Calculated properties

Crystal	Symmetry	System	experiment	Theory	Remark	Result
InAl4N2P3	I-4m2	-	-	MACE-MPA-0 (machine-learned potential)	-	VRH shear modulus G 37.73 GPa; aggregate Young's modulus Y (VRH) 101.4 GPa; c<sub>11</sub> 161.6 GPa; c<sub>12</sub> 62.60 GPa; c<sub>13</sub> 98.37 GPa; c<sub>33</sub> 135.4 GPa
Al<sub>4</sub>Pt<sub>2</sub>W	R-3m	-	-	PBEsol	-	calculated band-gap energy 0.00 eV
Ag2HgSnS4	Ama2	-	-	SevenNet-l3i5 (machine-learned potential)	-	lowest optical phonon frequency at Γ (imaginary shown as negative) 26.25 cm⁻¹
Pt<sub>8</sub>Ti	I4/mmm	-	-	PBEsol	-	ΔE<sub>f</sub> -0.46 eV/atom
Ag<sub>2</sub>Ta	Immm	-	-	PET-OMat-S (machine-learned potential)	-	ΔE<sub>f</sub> 0.36 eV/atom
VAu5As	P4/mmm	-	-	PBEsol	not the ground state	bulk modulus B 132 GPa
PtS<sub>2</sub>Cl<sub>6</sub>	P-1	at 1 GPa	-	r2SCAN+D3(BJ)	doubtful	directional harmonic mean hole mass ⟨1/m<sub>h</sub>*⟩⁻¹ 2.341 m0
NbCsO<sub>3</sub>	P4mm	-	NbCsO3 (P21/c): volume 18.67 Å³/atom (diffraction)	r2SCAN	-	atomic volume 18.1 A^3/atom
Y<sub>2</sub>H<sub>2</sub>FBr<sub>3</sub>	P3m1	-	-	PET-MAD-S 1.6+D3(BJ) (machine-learned potential)	-	lowest optical phonon frequency at Γ (imaginary shown as negative) 24.24 cm⁻¹
Zn<sub>4</sub>Cd<sub>2</sub>MgTe<sub>7</sub>	R3m	-	-	PBEsol	-	directional harmonic mean hole mass ⟨1/m<sub>h</sub>*⟩⁻¹ 0.232 m0
SrMn2Te3	P-3m1	-	-	PET-OMat-S (machine-learned potential)	not the ground state	bulk modulus B 41 GPa
FeCeSrBaO<sub>6</sub>	F-43m	-	-	WC	-	net magnetic moment μ 0.20 μB/atom